1. Y2SeS2 in Fddd: r²SCAN calculated band gap 1.85 eV
2. KSi2O4(OH) in P212121: evGW0 calculated band gap 9.17 eV
3. cubic calcium metasilicate perovskite: HSE calculated band gap 5.85 eV
4. NiGeSi2 in R-3m: GGA-PBE calculated band gap 0.00 eV
5. AcOF in P4/nmm: HSE calculated band gap 5.52 eV
6. Tl5Zn2F13 in Cmmm: r²SCAN calculated band gap 1.13 eV
7. calcium pyrosulfate in P21: HSE calculated band gap 7.71 eV
8. Ta5W3PdS in P4/nmm: GGA-PBE calculated band gap 0.00 eV
9. Ba2BiInSe5 in Cmc21: r²SCAN calculated band gap 1.45 eV; vs experimental value: optical gap = 1.4 eV (powder, 298 K, diffuse reflectance)
10. LaLu3O6 in P21/m: HSE calculated band gap 4.07 eV
11. Li2BaF4 in P2: HSE calculated band gap 9.02 eV
12. Tl2NbOF5 in I4mm: HSE06 with spin-orbit coupling calculated band gap 4.76 eV
13. TlAtF6 in P3m1: HSE calculated band gap 5.07 eV
14. ilmenite-type sodium bismuthate: an optimally tuned hybrid with spin-orbit coupling calculated band gap 3.18 eV; vs experimental value: optical gap = 2.6 eV (at an unstated temperature)
15. chromium(II) chloride in Pnnm: r2SCAN+U calculated band gap 1.99 eV
16. Cs2NaLaAs2 in P-4m2: HSE06 with spin-orbit coupling calculated band gap 1.94 eV
17. rock-salt strontium oxide in Fm-3m: GGA-PBE calculated band gap 3.33 eV; vs experimental value: band gap = 5.7 eV
18. Hf3BN in P21/m: r²SCAN calculated band gap 0.00 eV
19. iron(II) iodide in Ibam: r2SCAN+rVV10 calculated band gap 1.12 eV
20. HfFeSb in Pnma: GGA-PBE calculated band gap 0.00 eV
21. beryllium metaphosphate in P61: DD-r2SCANH calculated band gap 11.77 eV
22. TiCr2H6 in I4/mmm: r²SCAN calculated band gap 0.00 eV
23. ScTeCl in P63mc: GGA-PBE calculated band gap 0.97 eV
24. CaMg4ZnP4 in P3m1: an optimally tuned hybrid with spin-orbit coupling calculated band gap 2.19 eV